The (100) surface of Sc3CAs (space group Cmcm) (7.1 Å film) was studied in vdW-DF2, where its density of states within about 0.2 eV of the Fermi level equals 0.948 states/eV per atom.
rhombohedral Sc$_{2}$PAs(11-20) (space group R-3m, No. 166) (film 5.6 angstroms in thickness) was studied in HISS, where its work function equals 4.3 eV.
Within GGA-PBEsol, a substitutional Sb atom in bcc Fe (space group Im-3m, No. 229) (1 in every 32 substituted) is found to have a substitution energy of 0.4 eV.
Within r2SCAN meta-GGA, rhombohedral AlCu$_{2}$Ba(10-10) (space group R-3m, No. 166) (film 7.4 angstroms in thickness) is found to have a work function of 3.3 eV.
rhombohedral Ti$_{4}$C(10-11) (space group R-3m, No. 166) (film 5.1 angstroms in thickness) was studied in r2SCAN meta-GGA, where its work function equals 3.8 eV.
Within PBEsol0, a neutral Al-on-As antisite in tetragonal Al$_{4}$P$_{2}$AsSb (space group I-4, No. 82) (40 atoms/cell) is found to have a calculated gap between filled and empty levels of 1.216 eV.
InGa3N2Sb2 (space group C2) was studied in HSE06 hybrid DFT, where its density of states within about 0.4 eV of the Fermi level equals 0.047 states/eV per atom.
Within r2SCAN meta-GGA, the (001) surface of lacunar spinel V4GaSe8 (space group F-43m) (10.0 Å film) (remark: doubtful: the cells may differ in a second way, such as a distortion that only some of them made, so their differences needn't come from the stated change) is found to have a surface energy of 0.1 J/m².
Within GGA-PBEsol, monoclinic AuLaO$_{3}$(100) (space group P2$_{1}$/m, No. 11) (film 3.8 angstroms in thickness) is found to have an electron affinity of 2.5 eV.
monoclinic In$_{3}$Ag$_{4}$Au$_{5}$ (space group Cm, No. 8) was studied in HSEsol (remark: doubtful), where its density of states within about 0.4 eV of the Fermi level equals 0.217 states/eV per atom.
Within r2SCAN+SOC, a neutral Cu-on-Pd antisite (site 2 of 5) in tetragonal Sn$_{3}$CuPd$_{12}$ (space group P4/mmm, No. 123) (32-atom supercell, referenced to the pure elements) (remark: doubtful: it includes the strain energy of another functional's geometry) is found to have a formation energy of 0.4 eV.
A neutral O vacancy in orthorhombic AlZr$_{3}$O (space group Cmcm, No. 63) (30-atom supercell, referenced to the pure elements) was studied in HSE06 hybrid DFT (remark: doubtful: it includes the strain energy of another functional's geometry), where its formation energy equals 5.7 eV.
Hf2Pt3S7Se3 (space group Cm) was studied in PET-OMat-S+D3(BJ) (machine-learned potential), where its lowest optical phonon at the zone centre (negative if imaginary) equals 32.82 cm⁻¹.
Measurements on undoped SiC (21R, R3m) find a band gap of 2.86 eV (exciton energy gap, at 4.2 or 6 K). Within evGW@r2SCAN, Sn replacing Si (site 1 of 7) in 21R-SiC (14.3% Sn substitution) is found to have a calculated widest gap near the Fermi level of 1.474 eV and a calculated gap between filled and empty levels of 1.474 eV.
tetragonal Ni$_{5}$AgSe$_{8}$ (space group I-4m2, No. 119) was studied in r2SCAN+rVV10, where its density of states within about 0.4 eV of the Fermi level equals 0.613 states/eV per atom.
Within BEEF-vdW, the (100) surface of Pd2Te2SeS (space group P21) (18.3 Å film) is found to have a density of states within about 0.2 eV of the Fermi level of 0.335 states/eV per atom.
Within HSE06 hybrid DFT, tetragonal MoW$_{4}$Nb$_{3}$ (space group P4/mmm, No. 123) is found to have a density of states within about 0.4 eV of the Fermi level of 0.452 states/eV per atom.
A (110) film of GdCrO4 (about 10 Å thick) was studied in GGA-PBEsol, where its calculated band gap equals 0.0 eV.
When Zn0.8Mg0.2O (alloy, Fm-3m) is measured, the smallest direct gap is 4.73 eV (film, abstract says band gap). orthorhombic Zn$_{4}$MgO$_{5}$(010) (space group Immm, No. 71) (film 4.3 angstroms in thickness) was studied in HISS, where its calculated smallest direct gap equals 3.572 eV.
Within GGA-PBEsol, BeCuAgCl4 (space group I-4) is found to have a mean electronic relative permittivity of 3.602 and a long-wavelength refractive index (mean over directions) of 1.898.
orthorhombic GaZn$_{3}$Cu (space group Cmcm, No. 63) was studied in r2SCAN+rVV10, where its volume equals 14 Å³ per atom.
Within r2SCAN+rVV10, orthorhombic Ni$_{4}$Zr$_{2}$HfGe$_{2}$Si$_{2}$ (space group Immm, No. 71) is found to have a volume of 14 Å³ per atom.
Within PET-OMat-S (machine-learned potential), a neutral Au vacancy in tetragonal AuSr$_{2}$ (space group I4/mcm, No. 140) (24-atom supercell, Au-rich conditions) is found to have a formation energy of 1.7 eV.
Within GGA-PBEsol, orthorhombic Hf$_{2}$O(010) (space group Pnnm, No. 58) (film 8.5 angstroms in thickness) is found to have a density of states within about 0.2 eV of the Fermi level of 0.949 states/eV per atom.